r2SCAN meta-GGA gives CsRb3Au4 (P4/mmm) (P4/mmm order with 33% unlike pairs) a density of 6.853 g/cm³ and a mean distance to the nearest neighbour of 3.552 Å. optB88-vdW gives the niobium platinum sulfide NbPtS₄ (C2/m, no. 12) (at 1 GPa) a volume of 19.7 Å³/atom. As measured, Bi2Te3 (R-3m) has a band gap of 0.13 eV (trigonal). PBE+D3(BJ) predicts that Bi2Te3 (R-3m) has a calculated band gap of 0.24 eV. Experiment gives Ca2SiO4 (Pnma) a volume of 14.02 Å³/atom (diffraction). PET-OMat-S (machine-learned potential) gives gamma-Ca₂SiO₄ (Pnma, no. 62) a volume of 14.1 Å³/atom. optB88-vdW predicts that the gold aluminum telluride AuAlTe₂ (P3m1, no. 156) has a volume of 32.7 Å³/atom. DFT (PBE) predicts that SiSn (Pmma, no. 51) has a longest distance from Sn to its first shell of neighbours of 2.796 Å. r2SCAN meta-GGA predicts that a free-standing 2D crystal of Ge₂SeTe (remark: doubtful) has a mean electron mass of 0.57 m_e. MS2 predicts that the tin silicide SnSi₃ (P3m1, no. 156) (+0.8% uniaxial strain along [11-20]) has a calculated band gap of 0.21 eV. MACE-MPA-0 (machine-learned potential) predicts that InAlAsBi (P3m1, no. 156) has a bulk modulus of 40 GPa. GLLB-SC gives InGaPAs (R3m, no. 160) (-1% biaxial strain in the (0001) plane) a calculated band gap of 0.68 eV. As measured, TiO2 (P42/mnm) has a highest zone-centre phonon of 826 cm⁻¹ (rutile, single crystal, B2g mode). MACE-MPA-0 (machine-learned potential) predicts that rutile TiO₂ (remark: without LO-TO splitting) has a top optical phonon of 761 cm-1. HSE03 gives Cd₂SSe (P3m1, no. 156) a calculated band gap of 1.44 eV. DFT (PBEsol) gives the manganese iron germanide Mn₅FeGe₂ (Amm2, no. 38) a longest distance from Mn to its first shell of neighbours of 2.647 Å. PBE+U predicts that olivine LiFeAsO4 (Pnma) has a lattice constant a of 10.75 Å, a lattice constant b of 6.156 Å and a lattice constant c of 4.948 Å. DFT-LDA predicts that D019 Ti₃Sn has a density of states within about 0.2 eV of the Fermi level of 1.015 states/eV per atom. vdW-DF-C09 gives Sn₄Se₅S₃ (P3m1, no. 156) (remark: doubtful: it includes the strain energy of another functional's geometry) an energy of formation of -0.47 eV/atom. DFT (PBEsol) gives CoPtCu (P3m1) an energy of formation of 0.04 eV/atom. DFT (PBE) gives the barium mercury iron sulfide Ba₂HgFeS₄ (P4/mmm, no. 123) (+1% biaxial strain in the (110) plane) (remark: doubtful: it includes the strain energy of another functional's geometry) an energy relative to the unstrained cell of -6.107 meV/atom. In the lab, Mg2Si (Fm-3m) shows a highest zone-centre phonon of 267 cm⁻¹ (at 300 K). PET-OMat-S (machine-learned potential) predicts that antifluorite Mg₂Si (remark: without LO-TO splitting) has a top optical phonon of 276 cm-1. MACE-MPA-0 (machine-learned potential) predicts that the strontium zirconium titanium oxide Sr₂ZrTiO₆ (P4/mmm, no. 123) has an elastic constant C44 of 82.95 GPa. SevenNet-l3i5+D3(BJ) (machine-learned potential) gives Al₄TeSe₂S (P3m1, no. 156) (on the lattice of Ga4TeSe2S) a lowest optical phonon at the zone centre (negative if imaginary) of 21.58 cm⁻¹. PET-OMAD-S (machine-learned potential) predicts that ZrSi₂C₂Sn (P3m1, no. 156) has a volume of 15.5 Å³/atom. In experiments on unstrained YTaO4 (C2/c), the optical gap is 5.0 eV (single crystal, absorption edge from Tauc plots of polarized transmittance). HSE06@PBE gives M'-YTaO₄ (P2/c, no. 13) (-0.75% biaxial strain in the (001) plane) a calculated smallest direct gap of 6.389 eV. DFT (PBE) gives the strontium scandium lead oxide SrSc₂PbO₆ (P4/mmm, no. 123) (at 2 GPa) a density of states within about 0.2 eV of the Fermi level of 0.981 states/eV per atom.